First-principles data

In6N5P [P3m1]
functional: GFN1-xTB (tight binding)
remark: without LO-TO splitting
highest zone-center phonon: 438 cm-1

PbMgSeTe [R3m], cell parameters taken from PbCdSeTe
functional: PBEsol
remark: without LO-TO splitting
highest zone-center phonon: 192 cm-1

PdNiPb [P4/nmm]
functional: SevenNet-0 (machine-learned potential)
remark: without LO-TO splitting
highest zone-center phonon: 181 cm-1

ScGaAlInO6 [R3], -1.5% uniaxial strain along [0001]
functional: SevenNet-0+D3(BJ) (machine-learned potential)
remark: without LO-TO splitting
highest zone-center phonon: 660 cm-1

InBAs2 [P-4m2], +4.5% (001) biaxial strain
functional: PBE
remark: without LO-TO splitting
highest zone-center phonon: 530 cm-1

SiGe [Pmma], (010) biaxial strain, ε∥ = -3%, ε⊥ = 0
functional: PBEsol
remark: without LO-TO splitting
highest zone-center phonon: 520 cm-1
expt.: Si0.5Ge0.5 (diamond-type random alloy, Fd-3m): highest zone-centre phonon 490 cm⁻¹ (film, 300 K, Raman scattering)

CuPt-ordered GaAlAs2
functional: LDA
remark: without LO-TO splitting
highest zone-center phonon: 365 cm-1

BaAg2O2 [P-3m1]
functional: SevenNet-0 (machine-learned potential)
remark: doubtful: it relaxed to a cell whose proportions differ from the given one's by over 8%; without LO-TO splitting
highest zone-center phonon: 308 cm-1

anti-NiAs-type NbN, (10-10) biaxial strain, ε∥ = -3%, ε⊥ = 0
functional: PBEsol
remark: without LO-TO splitting
highest zone-center phonon: 735 cm-1

HgZnS2 [P3m1], +0.5% (10-10) biaxial strain
functional: Stillinger-Weber (force field)
remark: without LO-TO splitting
highest zone-center phonon: 447 cm-1

NiAs-type PtBi
functional: PBE
remark: without LO-TO splitting
highest zone-center phonon: 158 cm-1

SbBN2 [P-6m2]
functional: rVV10
remark: without LO-TO splitting
highest zone-center phonon: 788 cm-1

hcp Mg [P63/mmc], +1.5% uniaxial deformation along [11-20]
functional: PBEsol
remark: without LO-TO splitting
highest zone-center phonon: 256 cm-1
expt.: unstrained Mg (hcp, P63/mmc): highest zone-centre phonon 7.23 THz (290 K, Γ3+ mode, from force-constant fit to measured phonon data)

Hf4NbN5 [R-3m]
functional: MACE-MPA-0 (machine-learned potential)
remark: without LO-TO splitting
highest zone-center phonon: 467 cm-1

Ti3V2CN4 [R-3m]
functional: MACE-MPA-0 (machine-learned potential)
remark: without LO-TO splitting
highest zone-center phonon: 576 cm-1

gray tin (Sn)
functional: PET-OMat-S (machine-learned potential)
remark: without LO-TO splitting
highest zone-center phonon: 178 cm-1
expt.: Sn (alpha (diamond cubic), Fd-3m): highest zone-centre phonon 196.7 cm⁻¹ (film, 300 K, Raman mapping)

ZnSnN2 [R-3m], cell parameters taken from ZnGeN2
functional: PBEsol
remark: without LO-TO splitting
highest zone-center phonon: 679 cm-1

BaSrIrO4 [I4mm]
functional: SevenNet-0 (machine-learned potential)
remark: without LO-TO splitting
highest zone-center phonon: 509 cm-1

WSSe [P-3m1], -0.75% uniaxial strain along [11-20]
functional: PBE+D3(BJ)
remark: without LO-TO splitting
highest zone-center phonon: 422 cm-1
expt.: WSSe (P3m1): highest zone-centre phonon 422 cm⁻¹ (film, 1 layer, 10 K, Raman)

marcasite-type OsP2, +0.8% uniaxial deformation along [010]
functional: r2SCAN
remark: without LO-TO splitting
highest zone-center phonon: 531 cm-1

NbP [I41md], -3% (110) biaxial strain
functional: PET-OMat-S (machine-learned potential)
remark: without LO-TO splitting
highest zone-center phonon: 428 cm-1
expt.: unstrained NbP (non-centrosymmetric body-centred tetragonal (NbAs type), I41md): highest zone-centre phonon 389.2 cm⁻¹ (single crystal, 300 K, polarized micro-Raman)

Si [P63/mmc]
functional: PET-OMAD-S (machine-learned potential)
remark: without LO-TO splitting
highest zone-center phonon: 260 cm-1
expt.: Si (diamond cubic, Fd-3m): highest zone-centre phonon 520 cm⁻¹ (single crystal, micro-Raman)

TaNbAs2 [Imm2], -1% (001) biaxial strain
functional: PBEsol
remark: without LO-TO splitting
highest zone-center phonon: 281 cm-1

altaite (PbTe)
functional: MACE-MPA-0 (machine-learned potential)
remark: without LO-TO splitting
highest zone-center phonon: 33 cm-1
expt.: highest zone-centre phonon 31.7 cm⁻¹ (a transverse optical mode, at 300 K)